Simulation summary

| Formula | Space group | Case | Method | Theoretical E_gap [eV] | experiment |
|---|---|---|---|---|---|
| ordered GeS₀.₅Se₀.₅ | #11 | 2D sheet, 4 layers | GLLB-SC | 1.9 | bulk GeS0.5Se0.5 (alloy, Pnma): band gap 1.38 eV (polarised absorption and photoreflectance) |
| layered LiCoO₂ | #166 | - | HSE06 | 4.3 | - |
| beta-Ga₂O₃(100) surface | #12 | 17.9 Å film | HSE06@PBE | 4.0 | bulk Ga2O3 (β, C2/m): optical gap 4.7 eV (single crystal, (100) face, UV transmission) |
| Nb₂N₃(10-10) surface | #164 | 7.8 Å film | r2SCAN | 0.0 | - |
| ordered W₀.₂₅Mo₀.₇₅O₃ | #8 | - | LDA | 1.1 | - |
| MoRu(110) surface | #221 | 8.8 Å film | PBEsol | 0.0 | bulk Mo0.5Ru0.5 (alloy): band gap 0 eV (a metal, no gap) |
| RbNaBeF4 | P63 | - | PBEsol | 6.3 | - |
| ordered Mg₀.₅Zn₀.₅Si₀.₅Ge₀.₅O₃ | #146 | - | PBEsol | 3.4 | - |
| TaSnS3Se | Pm | - | optB88-vdW | 0.0 | - |
| WMo₂S₆ | #8 | - | HSE06 | 1.4 | - |
| NbSi₂ | - | film with its surfaces parallel to the (0001) planes, about 9 Å thick, with V for the outermost Nb | r2SCAN | 0.0 | - |
| ordered BaHf₀.₅Zr₀.₅O₃ | #123 | - | HSEsol | 4.7 | - |
| K₂PdO₂(010) surface | #71 | 7.9 Å film | r2SCAN | 0.3 | - |
| hcp Ru | P63/mmc | (0001) surface, 4.2 Å film | PBE | 0.0 | bulk Ru (hexagonal, P63/mmc): band gap 0 eV (a metal, no gap) |
| TiGeSi | - | film with its surfaces parallel to the (001) planes, about 9 Å thick (on the ordered crystal's own axes), with Pd for the outermost Ge | PBE | 0.0 | - |
| ordered SnAs₀.₂₅P₀.₇₅ | #221 | - | PBE+D3(BJ) | 0.0 | - |